L21 Pd2TiIn; AM05; formation energy per atom: -0.60 eV/atom
TmPO4 in I41/amd; rVV10; formation energy per atom: -3.17 eV/atom; vs measured: formation enthalpy -1965 kJ/mol (powder, 298.15 K, oxide-melt solution calorimetry)
cubic MnV2O4 in #227; PBE; formation energy per atom: -2.02 eV/atom
rock-salt CaSe in Fm-3m; r²SCANh; formation energy per atom: -2.37 eV/atom; vs measured: formation enthalpy -88 kcal/mol (298 K)
C-type lanthanum(III) oxide; vdW-DF3-opt2; formation energy per atom: -3.61 eV/atom; vs measured: La2O3 (hexagonal, P-3m1): formation enthalpy -428.7 kcal/mol (298.15 K)
L10 iron platinum in #123; PET-OMat (a learned potential that was trained on PBE), at its own relaxed structure and not DFT's; formation energy per atom: -0.24 eV/atom; vs measured: formation enthalpy -45.9 kJ/mol (give or take 0.02)
cubic YIG in #230; BEEF-vdW; formation energy per atom: -2.24 eV/atom; vs measured: formation enthalpy -4980 kJ/mol (cubic garnet, powder, 298 K, oxide melt drop solution calorimetry)
Be2C in Fm-3m; LDA; formation energy per atom: -0.30 eV/atom; vs measured: formation enthalpy -117.2 kJ/mol (298 K)
double perovskite Sr2CaWO6 in #14; revPBE; formation energy per atom: -2.65 eV/atom
wurtzite zinc(II) oxide in #186; r²SCAN+rVV10; formation energy per atom: -1.67 eV/atom; vs measured: formation enthalpy -348.28 kJ/mol (298.15 K)
monoclinic InSb2S4Cl in #12; rev-vdW-DF2; formation energy per atom: -0.55 eV/atom
rock-salt europium(II) selenide; vdW-DF3-opt2; formation energy per atom: -2.10 eV/atom; vs measured: formation enthalpy -450.4 kJ/mol (298 K)
orthorhombic CsYHgSe3 in #63; revPBE; formation energy per atom: -1.18 eV/atom
orthorhombic CsLu7Se11 in #64; PBEsol; formation energy per atom: -1.79 eV/atom
CsCl-type ScCu; r²SCANh; formation energy per atom: -0.26 eV/atom
orthorhombic vanadium(III) oxide chloride in #59; revTPSS (remark: it relaxed far from the starting structure); formation energy per atom: -1.87 eV/atom; vs measured: formation enthalpy -149 kcal/mol (TiOCl type, single crystal, recommended value)
β-uranyl oxide; MS2; formation energy per atom: -2.90 eV/atom; vs measured: formation enthalpy -292.6 kcal/mol, or -3.172 eV/atom (β, 298 K, solution calorimetry)
cubic Mn3Al2Si3O12 in #230; r²SCANh; formation energy per atom: -2.87 eV/atom; vs measured: formation enthalpy -5686.9 kJ/mol (spessartine, 298 K)
monoclinic Cu6Sn5; optB88-vdW; formation energy per atom: -0.01 eV/atom; vs measured: formation enthalpy -77.4 kJ/mol, or -0.07293 eV/atom (η', 298 K)
orthorhombic ZrSnS3 in #62; BEEF-vdW; formation energy per atom: -1.16 eV/atom
Y2Mo4O15 in P21/c; r²SCAN; formation energy per atom: -2.62 eV/atom
Heusler Ru2MnSi in Fm-3m; MACE-MPA-0 (a learned potential that was trained on PBE), at its own relaxed structure and not DFT's; formation energy per atom: -0.46 eV/atom
cubic tricobalt tetraoxide in #227; PBE+U; formation energy per atom: -1.32 eV/atom; vs measured: formation enthalpy -910 kJ/mol (cubic, 298 K)
orthorhombic Cr3B4 in #71; vdW-DF3-opt2; formation energy per atom: -0.46 eV/atom; vs measured: formation enthalpy -281.2 kJ/mol (orthorhombic, 298 K)
monoclinic Pb3Bi(PO4)3 in #9; optB86b-vdW; formation energy per atom: -2.01 eV/atom
monoclinic Na2In2SiS6 in #9; PBE; formation energy per atom: -0.86 eV/atom
gamma-cuprous iodide in #216; PBE; formation energy per atom: -0.14 eV/atom; vs measured: formation enthalpy -67.8 kJ/mol (298.15 K)
NaCl-type thulium arsenide; PBE0; formation energy per atom: -1.74 eV/atom; vs measured: formation enthalpy -72.8 kcal/mol (NaCl structure)
SrZrO3 in Pnma; r²SCAN+D4; formation energy per atom: -3.64 eV/atom; vs measured: formation enthalpy -1767.3 kJ/mol, or -3.6634 eV/atom (298 K)
orthorhombic Ba8Sn4S15 in #29; r²SCANh; formation energy per atom: -1.75 eV/atom
Tl3CuNb2Se12 in P21/c; MS2; formation energy per atom: -0.46 eV/atom
hexagonal bismuth telluride chloride in #186; MS2; formation energy per atom: -0.59 eV/atom; vs measured: formation enthalpy -165.2 kJ/mol (298 K, from decomposition vapour pressure data)